DFT results

Formula; Symmetry; Case; Theory; Calculated E_g [eV]; experiment
Zr6CN3; #5; -; HSE06; 0.00; -
Cd5S2SeTe2; Cm; (010) surface, 8.7 Å film; HISS+SOC; 2.50; -
ScMo2Al4(101) surface; #139; 4.1 Å thick layer; HSE06; 0.00; -
La3NiSi3; Imm2; (010) surface, 6.5 Å film; r²SCAN+rVV10; 0.00; -
Mg4Zr5; I4/mmm; (100) surface, 4.7 Å film; HSE06; 0.00; -
TiIrZn2; #11; -; r²SCAN; 0.00; -
YZr2Ga(110) surface; #63; 12.5 Å thick layer; r²SCAN+SOC; 0.00; -
InAu2SbBi2(11-20) surface; #160; 4.7 Å thick layer; HSE06; 0.19; -
ScURe4; P63mc; -; LDA; 0.00; -
PbS(11-20) surface; #194; 8.1 Å thick layer; HSE06; 1.46; bulk PbS (cubic, Fm-3m): band gap = 0.41 eV (298 K)
CoNi2Te2(010) surface; #72; 20.7 Å thick layer; HSE06; 0.00; -
Cu2FeAlO4(10-10) surface; #164; 4.9 Å thick layer; HSE06; 1.75; -
CuInS2(100) surface; #62; 19.2 Å thick layer; PBEsol; 0.54; bulk CuInS2 (chalcopyrite, I-42d): band gap = 1.53 eV (single crystal, 300 K, spectroscopic ellipsometry)
Ti8Ta6Al; R-3; (0001) surface, 11.2 Å film; HSE06; 0.00; -
FeRh2Al8; -; (001) film, about 11 Å thick (on the ordered crystal's own axes), with Si for the outermost Al; HSE06; 0.00; -
ZrAgAl; #194; -; PBEsol; 0.00; -